Simulation summary

Calculations on GaO2H (No. 160) with HSE06 yield a calculated bandgap of 5.7 eV. As measured, GaO2H (Pnma) has a band gap of 4.9 eV (nanostructure, UV-vis absorption).
Calculations on PuB2O6 (C2/c) with HSE06 yield a calculated bandgap of 3.6 eV.
With HSE06, we obtain for LiIO3 (No. 62) a calculated bandgap of 5.1 eV. Experimentally, LiIO3 (P63) has a band gap of 4.0 eV (298 K).
With HSE06, we obtain for AlSc2SiSe4 (No. 164) a calculated bandgap of 0.9 eV.